Computed values

Crystal	Symmetry	System	Functional	Remark	Result	lab value
MgBa2O3	#71	-	r²SCAN	-	volume 18 Å³ per atom	-
AuRbI2	#127	-	HSE	-	volume 46 Å³ per atom	-
IrZr4Si4	#12	-	r²SCAN	-	volume 17 Å³ per atom	-
ZnAuNb	#187	-	r²SCAN	-	net moment 0.0 μB per atom	-
BaNaCsO2	#164	-	rev-vdW-DF2	-	calculated excess of a free layer's least direct gap over its band gap 0.20 eV; depth of a free layer's highest filled level below the vacuum's 2.07 eV; step in the vacuum level across a free layer 0.00 eV; calculated excess of a free layer's band gap over the crystal's -0.88 eV; net moment of a free layer 0 μB per nm²	-
PbBi3O4Te2	Amm2	-	r²SCAN	-	net moment 0.0 μB per atom	-
GeH2As2O8·H2O	#1	-	r2SCAN+rVV10	-	volume 11 Å³ per atom	-
Tb2S3	#167	permittivity: PBEsol	an optimally tuned hybrid with PBEsol's permittivity	4f levels left out	calculated band gap 3.8 eV	-
AuMgLiGe	#216	-	GGA-PBE	-	density 7.42 g/cm³; energy above competing phases 76 meV/atom; cohesive energy 2.84 eV/atom; states at Fermi level 0.171 per eV per atom	-
Ag2SbAsS4	#1	-	r2SCAN+rVV10	-	net moment 0.0 μB per atom	-
Al3CdTh2	#191	-	r²SCAN	-	shear modulus 43 GPa; Young's modulus 109 GPa	-
BeB2O4	#148	-	HSE	-	calculated least direct gap 9.66 eV; density 3.18 g/cm³	-
SrBr2	#141	-	HSE	-	calculated least direct gap 6.07 eV	-
LuRbCl4	#60	-	r2SCAN+rVV10	-	energy of formation -2.5 eV per atom	-
Ni2TaNaSb2	#122	-	r²SCAN	-	calculated band gap 0.5 eV	-
K2NiF4-type TiSr2O4	-	(001) slab	DD-RSH-CAM, with the vacuum from r2SCAN	-	ionisation energy by DD-RSH-CAM 5.37 eV; electron affinity by DD-RSH-CAM 0.54 eV	-
NiInF6	C2	-	r2SCAN+U	-	volume 12 Å³ per atom	-
V4W3	I4/mmm	-	r²SCAN	-	volume 14 Å³ per atom	-
RbSiON	#45	-	r²SCAN	-	shear modulus 44 GPa; Young's modulus 108 GPa	-
C14 Al2Zr	-	-	GGA-PBE	-	net moment 0.0 μB per atom	-
MoCrLiO4	#15	-	r2SCAN+U	-	volume 11 Å³ per atom	-
BaSi2O5	#147	-	r2SCAN+rVV10	-	calculated band gap 5.2 eV	-
double perovskite Ba2YBiO6	Fm-3m	-	GGA-PBE	-	density 6.80 g/cm³; energy above competing phases 11 meV/atom; cohesive energy 5.33 eV/atom	-
CoZrSi	#62	-	r²SCAN	the magnetic order is undecided	net moment 0.3 μB per atom	-
CoFe3ScLu	#160	-	r²SCAN	-	volume 15 Å³ per atom	-
CrLaO4F	#62	-	BEEF-vdW	-	volume 17 Å³ per atom	-
SnTlLiTe2	#129	-	r2SCAN+rVV10	-	volume 31 Å³ per atom	-
Mg4Fe2TiO8	I4/mmm	-	HSE	-	largest atomic moment 3.45 μB; magnetisation 0.00 T; lead of parallel spins over the best other order -55 meV per magnetic atom	-
brownmillerite FeCoCa2O5	#62	-	r2SCAN+U	-	density 4.13 g/cm³; energy above competing phases 30 meV/atom	-
demicheleite-(Cl) (BiSCl)	-	-	vdW-DF3-opt2	-	calculated band gap 1.7 eV	band gap 1.9 eV (powder)
SnSrN2	#122	-	HSE	-	net moment 0.0 μB per atom	-
OsRuB2	#44	-	r²SCAN	-	density 12.73 g/cm³; cohesive energy 6.99 eV/atom; states at Fermi level 0.272 per eV per atom	-